Computed values

r2SCAN+D4 gives Zn5Se4Te (#119) ((100)-plane biaxial strain: -1%) a volume of 23.3 Å³ per atom.
PET-OMAD-S (machine-learned potential) gives Cs2Rb2BeAsP (#160) a volume of 38.2 Å³ per atom.
BLYP gives HfSeH2 (#160) ((0001)-plane biaxial strain: -2.25%) a volume of 12.2 Å³ per atom.
PBEsol predicts that W4GeSi7 (P4mm) has a volume of 13.6 Å³ per atom.
PBEsol+D3(BJ) gives CdZn3S4 (P-43m) a volume of 20.0 Å³ per atom.
SevenNet-l3i5 (machine-learned potential) predicts that ThOsH6 (#166) (at a pressure of 4 GPa) has a volume of 8.7 Å³ per atom.
r²SCAN predicts that In4PSb3 (#160) has a volume of 32.8 Å³ per atom.
MACE-MPA-0 (machine-learned potential) gives AuCd2GaO4 (I-42m) a volume of 15.6 Å³ per atom.
PET-OMAD-S (machine-learned potential) predicts that CsIn4I5 (I4/m) has a volume of 42.1 Å³ per atom.
r²SCAN predicts that RbScSe2 (R-3m) has a volume of 27.6 Å³ per atom.
r²SCAN gives KLiCdO2 (#156) a volume of 14.5 Å³ per atom.
GFN1-xTB (tight binding) gives In4NAs3 (#160) ((0001)-plane biaxial strain: -2.4%) a volume of 24.0 Å³ per atom.
r²SCAN gives Al5Sn (#65) a volume of 17.8 Å³ per atom.
In experiments on RbAuTe (P63/mmc), the volume is 32.81 Å³/atom (diffraction). HSE12s predicts that RbAuTe (#194) has a volume of 33.9 Å³ per atom.
When SrBiO3 (P21/c) is measured, the volume is 15.38 Å³/atom (diffraction). SevenNet-l3i5 (machine-learned potential) predicts that SrBiO3 (#148) has a volume of 16.3 Å³ per atom.
AM05 gives K2Mg2SbP (P21/m) (2 + 2 superlattice) a volume of 28.6 Å³ per atom.